First-principles data

| Formula | Space group | Case | Functional | Result | experiment |
|---|---|---|---|---|---|
| K3B6O10Cl | R3m, No. 160 | on the r2SCAN structure | G0W0 from r²SCAN | theoretical minimum direct energy gap 9.01 eV | - |
| Tm2S3 | Ia-3, No. 206 | - | GGA-PBE | cell volume per atom 24.7 Å³/atom | volume = 24.35 Å³/atom (diffraction) |
| CeIr2 | Fd-3m | - | SCAN | cell volume per atom 17.8 Å³/atom | - |
| chiolite Na5Al3F14 | - | - | r²SCANh | cell volume per atom 11.3 Å³/atom | volume = 11.63 Å³/atom (diffraction) |